crystal  symmetry  system  theory  remark  result  observed
hexagonal C$_2$GaPTa$_4$  P$\bar{6}$m2, #187  -  MACE-MPA-0 (machine-learned potential)  -  min. optical phonon freq. at Γ (imag. as negative) 67.98 cm-1  -
tetragonal InNbNi$_2$  P4/mmm, #123  -  LDA  -  D(E) averaged from about 0.2 eV below to about 0.2 eV above E$_F$ 0.764 states/eV per atom; mean Fermi velocity ⟨v$_F$⟩ 3.001 10⁵ m/s  -
fluorite-type magnesium difluoride  -  -  PBEsol  -  volume 10 Å³/atom  MgF2 (P42/mnm): volume 10.87 Å³/atom (diffraction)
YNiB2  Amm2  at 6 GPa  PBEsol+DMFT  -  largest local d moment surviving at long times in the paramagnet 0.077 Bohr magnetons; max. instantaneous d moment 1.074 Bohr magnetons; quasiparticle mass renormalisation 1.089  -
GaSbO4  P21/c  -  PBEsol  -  E$_f$ -1.7 eV atom⁻¹  -
orthorhombic ordered Zn$_{0.5}$Cd$_{0.5}$Se  Cmmm, #65  -  r2SCAN0  -  volume 27 Å³/atom  -
trigonal AsPdS$_4$V$_2$  P$\bar{3}$m1, #164  -  PET-MAD-S 1.6 (machine-learned potential)  -  volume 17 Å³/atom  -
tetragonal CMoNTi  P4mm, #99  -  PBEsol  -  min. optical phonon freq. at Γ (imag. as negative) 127.6 cm-1  -
SO2  P42/mbc  -  rVV10  without LO-TO splitting  highest optical phonon frequency at Γ 1178 cm-1  SO2 (Aea2): highest zone-centre phonon 1322 cm⁻¹ (infrared absorption)
ordered In0.5Ga0.25Al0.25Sb0.75P0.25  P1  -  r2SCAN  -  E$_f$ -0.3 eV atom⁻¹  -
wurtzite-derived N$_3$PZn$_2$  -  -  SevenNet-0+D3(BJ) (machine-learned potential)  -  volume 11 Å³/atom  -
monoclinic ordered Cd$_{0.75}$Zn$_{0.25}$Se  Cm, #8  -  PBEsol+U  -  hole eff. mass (directional harmonic avg.) 0.203 m0  -
monoclinic Ca$_2$HfP$_3$SbZr  Pm, #6  at 4 GPa  r2SCAN  -  longest Hf–X distance (X = first-shell neighbor) 2.847 Å; volumetric strain -4.627 %  -
monoclinic Ag$_2$MgS$_3$SeSn  Cm, #8  -  LDA  -  volume 24 Å³/atom  -
orthorhombic AtO$_2$Sb  Cmcm, #63  -2% biaxial strain in the (001) plane  r2SCAN+D3(BJ)  -  volume 20 Å³/atom  -
monoclinic Au$_2$In$_2$S$_3$Se  Cm, #8  -  WC  -  calculated band gap 1.9 eV  -